1. Ba2Ni2Al (Fdd2): PBE volume 25.0 Å³/atom
2. ordered Al₀.₇₅In₀.₂₅P (#215), uniaxial strain ε = -1% along [001]: PBE+D3(BJ) volume 21.7 Å³/atom
3. Zr5C2N3 (C2/m): SevenNet-0 (machine-learned potential) volume 12.7 Å³/atom
4. MgBa₂Cl₄I₂ (#139), P = 0.5 GPa: PBEsol volume 35.4 Å³/atom
5. TaNbO5 (Pm): CHGNet 0.3.0+D3(BJ) (machine-learned potential) (remark: doubtful) volume 14.1 Å³/atom
6. In3GaN4 (P-43m): PBEsol volume 14.4 Å³/atom
7. AgBiO3 (R-3): SevenNet-l3i5 (machine-learned potential) volume 15.4 Å³/atom; vs observed: volume 14.81 Å³/atom (diffraction)
8. Hf2Ti3N5 (R-3m): PET-OMat-S (machine-learned potential) volume 10.5 Å³/atom
9. Al₆PAs₄Sb (#146): PBE volume 24.0 Å³/atom
10. rock-salt VN (#225): revPBE (remark: doubtful: the cell's symmetry or starting geometry may have kept it from a lower structure) volume 8.8 Å³/atom; vs observed: volume 8.82 Å³/atom (293 K, diffraction)
11. CoZrGe (#62): PBE volume 15.6 Å³/atom
12. PtSi (P63mc): PBE volume 19.6 Å³/atom; vs observed: PtSi (Pnma): volume 14.95 Å³/atom (diffraction)
13. half-Heusler NiMnSb (#216): r2SCAN volume 17.0 Å³/atom; vs observed: volume 17.35 Å³/atom (diffraction)
14. Nb, +1.5% isotropic strain within the (001) plane: PET-OMAD-S (machine-learned potential) volume 17.7 Å³/atom; vs observed: unstrained Nb (Im-3m): volume 18.56 Å³/atom (diffraction)
15. AgZrTeSe (#160): PBEsol volume 22.8 Å³/atom
16. YSbO₄ (#65), P = 7.5 GPa: LDA volume 12.6 Å³/atom
17. BAlN₂ (#156): PET-MAD-S 1.6 (machine-learned potential) volume 8.2 Å³/atom
18. anatase-type ZrO₂, uniaxial strain ε = +1.5% along [001]: PBEsol volume 14.3 Å³/atom; vs observed: unstrained ZrO2 (P21/c): volume 11.73 Å³/atom (298 K, diffraction)
19. AlLuO₃ (#167): PBEsol volume 9.9 Å³/atom
20. ordered Cd₀.₂₅Hg₀.₂₅Zn₀.₅S (#156), +2% isotropic strain within the (101̄0) plane: LDA volume 21.9 Å³/atom
21. NiPtF6 (R-3): PET-OMat-S (machine-learned potential) volume 12.8 Å³/atom; vs observed: volume 12.00 Å³/atom (diffraction)
22. ordered Mg₀.₄Zn₀.₆O (#8), -0.5% isotropic strain within the (001) plane: PBE volume 12.2 Å³/atom
23. Ti2CdSi (Pmmm): PBEsol volume 16.0 Å³/atom
24. Ge₂InBiTe₅ (#164): LDA volume 28.8 Å³/atom
25. hexagonal MgCsCl₃ (#194), uniaxial strain ε = +0.75% along [0001]: PET-MAD-S 1.6 (machine-learned potential) volume 28.8 Å³/atom
26. ordered Ge₀.₅Si₀.₅O₂ (#9), -1% isotropic strain within the (100) plane: BLYP volume 15.2 Å³/atom
27. AlScIn₂O₆ (#123), P = 10 GPa: PBEsol volume 10.7 Å³/atom
28. cubic KGeI₃: PET-OMAD-S (machine-learned potential) volume 38.9 Å³/atom
29. SiPdGe (#129): PBE volume 16.6 Å³/atom
30. SnGeSi2O8 (Cmm2): MACE-MPA-0 (machine-learned potential) volume 9.5 Å³/atom
31. rock-salt AgCl: PBEsol volume 20.0 Å³/atom; vs observed: volume 21.33 Å³/atom (diffraction)
32. TaNbPt6 (P4/mmm): PBE volume 16.0 Å³/atom